* tetragonal Sn$_{2}$NiRhCa in I-4m2, no. 119: PBEsol atomic volume 20.5 A^3/atom
* Zr3Si in I4/mmm: r2SCAN ρ$_{0λ}$ within the basal plane 11.53 10⁻¹⁶ Ω m², ρ × λ parallel to the c axis 16.54 10⁻¹⁶ Ω m²
* Li4HF3 in Pm-3m, +1.5% shear strain between [110] and [001]: PBEsol+D3(BJ) mean high-frequency relative permittivity 2.368, long-wavelength refractive index n$_{∞}$ averaged over polarisation directions 1.539
* stannite-type ZnCu$_{2}$GeTe$_{4}$, -4.5% uniaxial strain along [110]: r2SCAN (remark: without LO-TO splitting) highest Γ-point phonon frequency 229 1/cm
* Ba2SrSO6 in Fm-3m: HSE06 formation energy -2.19 eV per atom
* orthorhombic Sn$_{2}$GeSi$_{5}$ in Cmm2, no. 35: r2SCAN directional harmonic mean hole mass ⟨1/m$_{h}$*⟩⁻¹ 0.159 m₀
* orthorhombic SnSi$_{4}$C in Imm2, no. 44, at 8 GPa: OFR2 atomic volume 17.1 A^3/atom
* Sr2GaGe in Amm2, on the lattice of Ca2GaGe: PBEsol DOS within ~0.2 eV of E$_{F}$ 0.461 states/eV per atom, average v$_{F}$ 2.768 10⁵ m/s, Drude ħω_p (rms average over x, y and z) 2.056 eV, product of resistivity and electron mean free path, averaged over directions 37.75 10⁻¹⁶ Ω m²
* Nb3Au in P4/mmm: HSE06 DOS within ~0.2 eV of E$_{F}$ 0.652 states/eV per atom, average v$_{F}$ 5.219 10⁵ m/s
* monoclinic AlCoSi in P2$_{1}$/m, no. 11, at 6 GPa: HSE03 theoretical band gap E$_{g}$ 0.00 eV
* rhombohedral Sr$_{2}$KO$_{6}$I in R-3, no. 148: PBEsol atomic volume 15.4 A^3/atom
* beta-Si3N4 in P63/m, +2.25% shear strain between [0001] and [11-20]: N12-SX theoretical min. direct gap 6.311 eV, elastic strain energy 1.811 meV atom⁻¹, tangential stress 2.510 GPa [experiment: unstrained Si3N4 (Fd-3m): band gap 5.05 eV]
* rhombohedral BiSeBr in R3m, no. 160: PET-OMat-S+D3(BJ) (machine-learned potential) atomic volume 31.6 A^3/atom
* TiV2O4 in Imma: MACE-MPA-0 (machine-learned potential) (remark: doubtful) atomic volume 11.4 A^3/atom
* orthorhombic CoSi in Pnma, no. 62, +2.4% biaxial strain in the (001) plane, other dimensions held: LDA DOS within ~0.2 eV of E$_{F}$ 0.679 states/eV per atom
* orthorhombic CoGe$_{2}$ in Cmce, no. 64, +3.6% shear strain between [001] and [100]: LDA theoretical band gap E$_{g}$ 0.00 eV [experiment: unstrained CoGe2 (phase not stated): band gap 0 eV (metallic, no gap)]
* orthorhombic Pt$_{4}$VMnMo$_{2}$ in Cmmm, no. 65: LDA DOS within ~0.2 eV of E$_{F}$ 0.911 states/eV per atom, DOS spin polarization near E$_{F}$ 8.23 %, highest spin magnetic moment among all atomic sites 2.730 μB
* wurtsalt ZrZnN$_{2}$, -1.5% biaxial strain in the (0001) plane: r2SCAN elastic strain energy 8.339 meV atom⁻¹, mean in-plane stress (negative in compression) -7.175 GPa
* trigonal GeS$_{2}$ in P3$_{1}$21, no. 152: HSE06 (remark: without LO-TO splitting) highest Γ-point phonon frequency 420 1/cm
* monoclinic SnGeSi$_{6}$ in Pm, no. 6, +2.25% shear strain between [100] and [001]: GFN1-xTB (tight binding) lowest optical-branch frequency at the BZ center (negative for an imaginary mode) 39.81 1/cm
* cubic In$_{4}$SbN$_{3}$ in Pm-3m, no. 221: PET-OMAD-S (machine-learned potential) atomic volume 17.1 A^3/atom
* orthorhombic Ag$_{3}$Zr$_{6}$TiHf$_{2}$ in Cmmm, no. 65: PBEsol DOS within ~0.4 eV of E$_{F}$ 0.848 states/eV per atom
* SrP in P-62m: PET-MAD-S 1.6 (machine-learned potential) atomic volume 28.5 A^3/atom [experiment: volume 28.14 Å³/atom (diffraction)]
* cubic PdSb$_{2}$ in Fm-3m, no. 225: SevenNet-l3i5 (machine-learned potential) lowest optical-branch frequency at the BZ center (negative for an imaginary mode) 27.74 1/cm
* rhombohedral Cd$_{5}$PbS$_{6}$ in R3, no. 146: M05-2X theoretical band gap E$_{g}$ 3.82 eV
* Mn5As in Cmmm: r2SCAN (remark: doubtful: it relaxed to a cell whose proportions differ from the given one's by over 8%) total magnetic moment per atom 3.21 μB per atom
* MnFeGa in I4mm: r2SCAN total magnetic moment per atom 1.99 μB per atom
* orthorhombic Ru$_{4}$WTa in Cmmm, no. 65: HSE06 DOS within ~0.2 eV of E$_{F}$ 0.404 states/eV per atom
* tetragonal MgCs$_{2}$H$_{4}$ in I4/mmm, no. 139: revTPSS atomic volume 19.4 A^3/atom [experiment: MgCs2H4 (Pnma): volume 23.59 Å³/atom (diffraction)]
* cubic Li$_{2}$ZrY in Fm-3m, no. 225: HSE06 lowest optical-branch frequency at the BZ center (negative for an imaginary mode) 154.7 1/cm
* MgAuGaSe3 in Cm: PET-MAD-S 1.6 (machine-learned potential) modulus of rigidity (Hill average) 15.00 GPa, Hill Young's modulus E$_{H}$ 40.81 GPa, Hill-averaged Poisson ratio 0.360, speed of sound (longitudinal, polycrystalline) 3.440 km s⁻¹, isotropic aggregate V$_{S}$ 1.609 km s⁻¹, elastic Debye temperature θ$_{D}$ 183.9 K
* orthorhombic PdPt$_{2}$B in Imma, no. 74: HSE06 theoretical band gap E$_{g}$ 0.00 eV